- IrMn₃Si (No. 19): PBE a-axis lattice constant 6.413 angstrom, cell length b 6.413 angstrom, c 6.462 angstrom
- IrRuZnGa (F-43m): r²SCAN a-axis lattice constant 6.010 angstrom, density 13.11 g cm⁻³, average nearest-neighbour interatomic distance 2.603 angstrom, shortest Ga nearest-neighbour distance 2.603 angstrom, distance from gallium to the furthest atom in its first coordination sphere 2.603 angstrom
- Si5Ge4Sn (Imm2), +2.4% uniaxial strain along [001]: HSE06 a-axis lattice constant 3.956 angstrom, cell length b 3.961 angstrom, c 28.92 angstrom, density 4.028 g cm⁻³, average nearest-neighbour interatomic distance 2.430 angstrom, shortest Si nearest-neighbour distance 2.387 angstrom
- ordered Ta₂In₀.₅Ga₀.₅ (No. 12), +1% equibiaxial strain in (001): r²SCAN a-axis lattice constant 9.760 angstrom, cell length b 3.450 angstrom, c 6.948 angstrom, density 13.83 g cm⁻³, average nearest-neighbour interatomic distance 2.829 angstrom, shortest In nearest-neighbour distance 2.936 angstrom
- C₅Si₃TaTi (No. 156): r²SCAN a-axis lattice constant 3.186 angstrom, c 13.29 angstrom, density 5.301 g cm⁻³, average nearest-neighbour interatomic distance 1.931 angstrom
- C₃CoS₆Ta₆ (No. 12): PBEsol a-axis lattice constant 5.653 angstrom, cell length b 9.795 angstrom, c 8.455 angstrom, density 9.990 g cm⁻³, average nearest-neighbour interatomic distance 2.248 angstrom, lattice angle β of the conventional cell 102.9 degrees
- Al₂FeIr₂PdTi₂ (No. 115): PBEsol a-axis lattice constant 4.154 angstrom, c 6.355 angstrom, density 10.54 g cm⁻³, average nearest-neighbour interatomic distance 2.588 angstrom
- GeIr₄La₂Si₃ (No. 115), -1.2% equibiaxial strain in (001): r²SCAN a-axis lattice constant 4.178 angstrom, c 10.12 angstrom, density 11.32 g cm⁻³, average nearest-neighbour interatomic distance 2.596 angstrom, shortest Si nearest-neighbour distance 2.444 angstrom, distance from silicon to the furthest atom in its first coordination sphere 2.482 angstrom
- RuCuAl4 (C2/m): r²SCAN a-axis lattice constant 8.890 angstrom, cell length b 3.168 angstrom, c 6.296 angstrom, density 5.454 g cm⁻³, average nearest-neighbour interatomic distance 2.582 angstrom, lattice angle β of the conventional cell 110.6 degrees
- LiCoC4O4 (P-43m), at 2 GPa: HSE06 a-axis lattice constant 5.476 angstrom, density 1.799 g cm⁻³, average nearest-neighbour interatomic distance 1.287 angstrom, shortest Co nearest-neighbour distance 1.716 angstrom, distance from cobalt to the furthest atom in its first coordination sphere 1.716 angstrom, volumetric change -5.284 % [experiment: LiCoC4O4 (P-43m) at ambient pressure: a = 5.542 Å (crystal structure determination)]
- AlAu₂GaS₄ (No. 23): r2SCAN+D3(BJ) a-axis lattice constant 6.016 angstrom, cell length b 6.404 angstrom, c 8.861 angstrom, density 6.020 g cm⁻³, average nearest-neighbour interatomic distance 2.295 angstrom
- Mn2CoPd9 (P4/mmm): PBEsol a-axis lattice constant 3.828 angstrom, c 11.55 angstrom, density 11.05 g cm⁻³, average nearest-neighbour interatomic distance 2.694 angstrom
- GeN₂Ti₄ (No. 63), -1.5% [100] uniaxial strain: r²SCAN a-axis lattice constant 3.141 angstrom, cell length b 10.26 angstrom, c 10.67 angstrom, density 5.640 g cm⁻³, average nearest-neighbour interatomic distance 2.155 angstrom, shortest Ti nearest-neighbour distance 2.074 angstrom
- LiNaO₆Ta₂ (No. 146), R3 site ordering, fraction of unlike pairs = 100%: HSE06 a-axis lattice constant 5.342 angstrom, c 13.76 angstrom, density 7.149 g cm⁻³, average nearest-neighbour interatomic distance 1.978 angstrom
- BiO₆ScTi₂ (No. 107): r²SCAN a-axis lattice constant 3.863 angstrom, c 19.82 angstrom, density 5.003 g cm⁻³, average nearest-neighbour interatomic distance 1.959 angstrom
- Mg3Cu2Zn2P4 (P-3m1): r²SCAN a-axis lattice constant 3.910 angstrom, c 13.48 angstrom, density 4.231 g cm⁻³, average nearest-neighbour interatomic distance 2.452 angstrom
- Nb₄Ta₅ (No. 139), -3% [001] uniaxial strain: r²SCAN a-axis lattice constant 10.03 angstrom, c 3.206 angstrom, density 13.15 g cm⁻³, average nearest-neighbour interatomic distance 2.844 angstrom, shortest Nb nearest-neighbour distance 2.829 angstrom, distance from niobium to the furthest atom in its first coordination sphere 2.869 angstrom
- AgCuGeTe₄Zn (No. 82), -1% equibiaxial strain in (001): r²SCAN a-axis lattice constant 6.068 angstrom, c 12.44 angstrom, density 5.947 g cm⁻³, average nearest-neighbour interatomic distance 2.602 angstrom, shortest Cu nearest-neighbour distance 2.554 angstrom, distance from copper to the furthest atom in its first coordination sphere 2.554 angstrom
- CB4Cl6O (R3m): HSE06+D3 a-axis lattice constant 11.22 angstrom, c 7.609 angstrom, density 1.705 g cm⁻³, average nearest-neighbour interatomic distance 1.613 angstrom, shortest Cl nearest-neighbour distance 1.740 angstrom, distance from chlorine to the furthest atom in its first coordination sphere 1.749 angstrom [experiment: a = 11.15, c = 7.586 Å (292 K, diffraction)]
- NbPtS₃Se (No. 156): r2SCAN+rVV10 a-axis lattice constant 3.494 angstrom, c 11.38 angstrom, density 6.393 g cm⁻³, average nearest-neighbour interatomic distance 2.454 angstrom
- Sc4TiCd5 (P4/mmm): PBEsol a-axis lattice constant 3.451 angstrom, c 17.23 angstrom, density 6.392 g cm⁻³, average nearest-neighbour interatomic distance 2.975 angstrom, shortest Cd nearest-neighbour distance 2.897 angstrom, distance from cadmium to the furthest atom in its first coordination sphere 3.514 angstrom
- AgCu (P21/m): r²SCAN a-axis lattice constant 6.839 angstrom, cell length b 2.797 angstrom, c 6.933 angstrom, density 9.845 g cm⁻³, average nearest-neighbour interatomic distance 2.582 angstrom, lattice angle β of the conventional cell 119.3 degrees [experiment: AgCu (amorphous): density = 9.75 g/cm³ (metallic glass)]
- CoIr₅ (No. 12), all spins aligned parallel: PBEsol a-axis lattice constant 11.60 angstrom, cell length b 2.690 angstrom, c 5.348 angstrom, density 20.86 g cm⁻³, average nearest-neighbour interatomic distance 2.635 angstrom
- Al₂Co₃ (No. 166): r²SCAN a-axis lattice constant 4.941 angstrom, c 18.17 angstrom, density 5.984 g cm⁻³, average nearest-neighbour interatomic distance 2.460 angstrom, shortest Al nearest-neighbour distance 2.456 angstrom, distance from aluminum to the furthest atom in its first coordination sphere 2.605 angstrom
- BaMn₂Sn₂ (No. 139): PBEsol a-axis lattice constant 4.605 angstrom, c 11.50 angstrom, density 6.601 g cm⁻³, average nearest-neighbour interatomic distance 2.862 angstrom
- NbPd₂ (No. 71), at a pressure of 6 GPa: r²SCAN a-axis lattice constant 2.800 angstrom, cell length b 3.900 angstrom, c 8.333 angstrom, density 11.16 g cm⁻³, average nearest-neighbour interatomic distance 2.773 angstrom, shortest Nb nearest-neighbour distance 2.773 angstrom
- C₄H₆N₄O₄ (No. 148), at a pressure of 6 GPa: r2SCAN+D3(BJ) a-axis lattice constant 22.41 angstrom, c 5.636 angstrom, density 2.124 g cm⁻³, average nearest-neighbour interatomic distance 1.121 angstrom, shortest O nearest-neighbour distance 1.033 angstrom, distance from oxygen to the furthest atom in its first coordination sphere 1.257 angstrom [experiment: C4H6N4O4 (R-3) at ambient pressure: a = 23.093, c = 6.603 Å (293 K, diffraction)]
- CdCs₄H₂Sb₂Zn (No. 6): HSE06 a-axis lattice constant 7.901 angstrom, cell length b 4.681 angstrom, c 10.94 angstrom, density 4.163 g cm⁻³, average nearest-neighbour interatomic distance 2.597 angstrom, lattice angle β of the conventional cell 109.8 degrees
- ordered SnSe₀.₂₅S₀.₇₅ (No. 8), Cm site ordering, fraction of unlike pairs = 40%: r2SCAN+rVV10 a-axis lattice constant 8.605 angstrom, cell length b 8.108 angstrom, c 6.202 angstrom, density 5.409 g cm⁻³, average nearest-neighbour interatomic distance 2.649 angstrom
- Al₆Ga₂Mn (No. 189): r²SCAN a-axis lattice constant 7.114 angstrom, c 3.159 angstrom, density 4.273 g cm⁻³, average nearest-neighbour interatomic distance 2.529 angstrom, shortest Ga nearest-neighbour distance 2.664 angstrom, distance from gallium to the furthest atom in its first coordination sphere 2.777 angstrom
- orthorhombic AlKO₂, -0.8% equibiaxial strain in (001): r²SCAN a-axis lattice constant 5.375 angstrom, cell length b 10.80 angstrom, c 15.58 angstrom, density 2.881 g cm⁻³, average nearest-neighbour interatomic distance 2.000 angstrom, shortest O nearest-neighbour distance 1.754 angstrom [experiment: AlKO2 (Pbca): a = 5.433, b = 10.924, c = 15.469 Å (295 K, Guinier-Hägg X-ray powder diffraction, on the paper's own axes)]
- Co3Ni2Cu (P3m1): PBEsol a-axis lattice constant 2.460 angstrom, c 12.06 angstrom, density 9.399 g cm⁻³, average nearest-neighbour interatomic distance 2.425 angstrom